GeSi2 (Imm2), +1.6% biaxial strain in the (001) plane by LDA -> lowest optical phonon at the zone centre (negative if imaginary) 106.0 cm⁻¹
hexagonal WS₂ (No. 194), (0001)-plane biaxial strain: -2% by LDA -> energy relative to the unstrained cell 14.50 meV/atom, mean in-plane stress, positive in tension -6.836 GPa
MgSiAs2 (R-3m), +1% biaxial strain in the (0001) plane by GGA-PBE -> volume 20 Å³/atom
trigonal ZrNb₂Mo₃N₆ (No. 156) by PET-OMAD-S (machine-learned potential) -> shear modulus (Hill average) 175.9 GPa, Young's modulus (Hill average) 442.4 GPa, elastic constant C11 478.0 GPa, elastic constant C12 198.3 GPa, elastic constant C13 191.6 GPa, elastic constant C33 637.6 GPa
CoPt2Si6 (I4/mmm) by GGA-PBEsol -> lattice constant a 3.890 Å, lattice constant c 17.55 Å, density 7.723 g/cm³, mean distance to the nearest neighbour 2.400 Å, shortest distance from Co to its first shell of neighbours 2.333 Å, longest distance from Co to its first shell of neighbours 2.333 Å
orthorhombic ordered AlAs₀.₅Sb₀.₅ (No. 31), uniaxially strained by -1.5% along [010] by GGA-PBEsol -> lowest optical phonon at the zone centre (negative if imaginary) 55.83 cm⁻¹
Ti2RuCu (P21/m) by PET-OMat-S (machine-learned potential) -> volume 15 Å³/atom
orthorhombic CoNiSnO₄ (No. 74) by PBE+U -> largest spin moment on one atom 2.700 μB
ordered WSe₁.₅Te₀.₅, two-dimensional crystal by LDA+SOC (remark: doubtful) -> ionization energy 5.2 eV
hexagonal LaH₂F (No. 191), uniaxially strained by -3% along [112̄0] by PW91 -> energy relative to the unstrained cell 5.271 meV/atom, uniaxial stress, positive in tension -3.025 GPa
trigonal ordered CdS₀.₅Se₀.₂₅Te₀.₂₅ (No. 156) by GGA-PBEsol -> lowest optical phonon at the zone centre (negative if imaginary) 21.17 cm⁻¹
monoclinic Hf₃SiO₈ (No. 10), under 10 GPa pressure by PBE0@PBE -> calculated smallest direct gap 5.755 eV
Al5PAs2Sb2 (Cm), -1.2% uniaxial strain along [001] by r²SCAN -> mean electron mass 0.36 m_e
NbMoIr3Co3 (Pm) by MACE-MPA-0 (machine-learned potential) -> shear modulus (Hill average) 130.6 GPa, Young's modulus (Hill average) 339.6 GPa
cubic ordered Mg₀.₅Cd₀.₅Sc₂O₄ (No. 216) by MACE-MPA-0 (machine-learned potential) -> energy of formation -3.2 eV/atom
monoclinic HoGdPt₂Ge₄ (No. 12) by PBE+U -> volume 20 Å³/atom
tetragonal SrZrO3 (I4/mcm) by GGA-PBEsol -> energy of formation -3.4 eV/atom; vs experiment: SrZrO3 (Pnma): formation enthalpy -1767.3 kJ/mol, or -3.6634 eV/atom (298 K)
CuAu-I Ga₀.₅Al₀.₅As by AM05 (remark: doubtful: it includes the strain energy of another functional's geometry) -> energy relative to the R3m order 0.940 meV/atom
tetragonal Sr₂SnTiO₆ (No. 87), (100)-plane biaxial strain: -1% by GGA-PBEsol (remark: without LO-TO splitting) -> top optical phonon 802 cm-1
tetragonal CoCu₂ (No. 139), (110)-plane biaxial strain: +2% by MEAM (force field) -> energy relative to the unstrained cell 5.376 meV/atom, mean in-plane stress, positive in tension 3.507 GPa
hexagonal ordered Sn₀.₅Si₀.₅O₂ (No. 173), (0001)-plane biaxial strain: -3% by MACE-MPA-0 (machine-learned potential) -> volume 19 Å³/atom
orthorhombic NbTiO₄ (No. 65) by GGA-PBE -> volume 11 Å³/atom
rhombohedral FeCo (No. 166), lattice fixed to that of FePd by GGA-PBEsol -> net moment 2.2 μB/atom; vs experiment: unstrained Fe0.5Co0.5 (Pm-3m): saturation moment per atom 2.42 μB (magnetization)
rhombohedral CaGa₂ZrO₆ (No. 155) by GGA-PBEsol -> energy of formation -2.5 eV/atom